First-principles data

Compound, Space group, System, lab value, Functional, Result
beta′-AgZn, Pm-3m, -, C44 = 54.8 GPa (ultrasonic pulse-echo data of Matsuo 1980), LDA, elastic tensor component C44 69.62 GPa; ν_VRH 0.395
NaAsNF, R3m, -, -, PET-MAD-S 1.6 (machine-learned potential), elastic tensor component C44 33.23 GPa; ν_VRH 0.313; longitudinal acoustic velocity (polycrystalline average) 5.102 km s⁻¹; polycrystalline shear wave velocity 2.663 km s⁻¹; θD^el 378.7 K
intermetallic NiBe3, Pm-3m, -, -, PBEsol, elastic tensor component C44 163.0 GPa; ν_VRH 0.293
RbSnBr2I, P4/mmm, -, -, PET-OMAD-S (machine-learned potential), elastic tensor component C44 2.06 GPa
Ga2AlP2Sb, P3m1, constrained to the Ga2AlAs2Sb lattice, -, r2SCAN, elastic tensor component C44 37.72 GPa; ν_VRH 0.186; longitudinal acoustic velocity (polycrystalline average) 5.236 km s⁻¹; polycrystalline shear wave velocity 3.252 km s⁻¹; θD^el 365.9 K
gray As, -, -, "C44 = 22.5 GPa (single crystal, ultrasonic pulse echo)", PBE, elastic tensor component C44 30.69 GPa; Γ-point frequency of the computational cell's topmost phonon branch 245.4 cm^-1
Ag, Fm-3m, -, "C44 = 46 GPa (single crystal, 300 K), Poisson's ratio = 0.37 (fcc, annealed), longitudinal speed of sound = 3.7 km/s, transverse speed of sound = 1.69 km/s (fcc), Debye temperature = 215 K (fcc, 298 K)", revPBE, elastic tensor component C44 37.04 GPa; ν_VRH 0.357; longitudinal acoustic velocity (polycrystalline average) 3.377 km s⁻¹; polycrystalline shear wave velocity 1.591 km s⁻¹; θD^el 201.8 K
tetragonal BiOBr, P4/nmm, -, -, CHGNet 0.3.0+D3(BJ) (machine-learned potential), elastic tensor component C44 9.34 GPa; ν_VRH 0.287
potassium gadolinium ruthenium sulfide (KGdRu2S6), P4/mmm, -, -, PET-OMat-S (machine-learned potential), elastic tensor component C44 19.68 GPa; ν_VRH 0.380; longitudinal acoustic velocity (polycrystalline average) 4.982 km s⁻¹; polycrystalline shear wave velocity 2.191 km s⁻¹; θD^el 270.7 K
HfZrN2, P-3m1, -, -, SevenNet-0 (machine-learned potential), elastic tensor component C44 100.5 GPa; ν_VRH 0.320; longitudinal acoustic velocity (polycrystalline average) 6.241 km s⁻¹; polycrystalline shear wave velocity 3.211 km s⁻¹; θD^el 467.8 K
rubidium gallium fluoride (RbGaF4), I-4m2, -, -, PET-MAD-S 1.6 (machine-learned potential), elastic tensor component C44 13.60 GPa
hafnium zirconium niobium nitride (Hf2ZrNb2N5), R3m, -, -, PET-OMAD-S (machine-learned potential), elastic tensor component C44 204.1 GPa; ν_VRH 0.258; longitudinal acoustic velocity (polycrystalline average) 6.535 km s⁻¹; polycrystalline shear wave velocity 3.733 km s⁻¹; θD^el 553.5 K